Crystal	Space group	Case	Theory	Remark	Calculated band-gap energy [eV]	expt.
CsTlAu2I4	I222	on the lattice of RbTlAu2I4	LC-ωPBE	-	8.43	-
Mg2SiTe4	I-42m	-	evGW0@PBEsol	-	2.81	-
Zn2PbHgTe4	C2/m	-	HSE06 hybrid DFT	-	0.00	-
Pb2Cu2YBa	P-3m1	-	SCAN	-	0.00	-
Bi2BaS6	P-31m	-	HSE06 hybrid DFT	-	0.84	-
stannite CdCu2SiTe4	-	-	HSE06 hybrid DFT	-	1.31	-
NbBiBa2O6	I4/m	fixed Ba2TlNbO6 cell	HSE06 hybrid DFT	-	3.10	NbBiBa2O6 (double perovskite, R-3): band gap 2.8 eV (film, 300 K, UV-vis-NIR absorption)
Th3P4-type hafnium(IV) nitride	-	-1.5% equibiaxial strain in (110)	HSE06 hybrid DFT	-	1.90	unstrained Hf3N4 (I-43d): band gap 2.05 eV (soft X-ray absorption and emission spectroscopy)
MoLaN3	P2_1/m	(001) plane strained biaxially by +2%, remaining dimensions unchanged	r2SCAN meta-GGA	-	1.60	-
AlGa2N3	P3m1	+1% equibiaxial strain in (0001)	HSE06 hybrid DFT	-	3.75	AlGa2N3 (alloy, P63mc): band gap 4.09 eV (film, photoluminescence peak)
C6H8B2O4	P-1	+2.4% biaxial strain in the (010) plane, other dimensions held	GW (G0W0@r2SCAN)	-	5.95	-
Bi2Ca2Sr2Se	I4/mmm	1 GPa	HSE06 hybrid DFT	-	0.97	-
K4Na2SbBi	P-6m2	-	GW (G0W0@HSE06)	-	0.91	-
RbBi2NbSe6	C2/m	-	DFT (PBEsol)	doubtful: the gap is so narrow that the bands may be crossed or inverted	0.05	-
ordered Sr1.5Ca1.5Zn	Pmma	-	WC	-	0.00	-
ordered InP0.25Sb0.75	I-42m	fixed In4AsSb3 cell	DFT (PBEsol)	-	0.00	-
potassium niobate	P4mm	+5.4% [110]/[001] shear strain	WC	-	2.04	-
Pb2Sn2MgSe5	R3m	-	optB88-vdW	-	0.15	-
BaAs	P-6m2	-	PBE0	-	1.60	-
InSe	Pnnm	-	DFT-LDA	-	0.00	InSe (phase not stated): band gap 1.2 eV (approximate)
MgSrSi	Pnma	+2% [100] uniaxial strain	HSE06 hybrid DFT	-	0.44	-
chalcopyrite AgAlSe2	I-42d	-	MS2	-	1.66	band gap 2.7 eV (powder, diffuse reflectance)
Sn3Pd2Ni6Sb	Pmm2	-	HSE06 hybrid DFT	-	0.00	-
Ni3CoSi4	R3	+1% equibiaxial strain in (11-20)	DFT (PBEsol)	-	0.00	-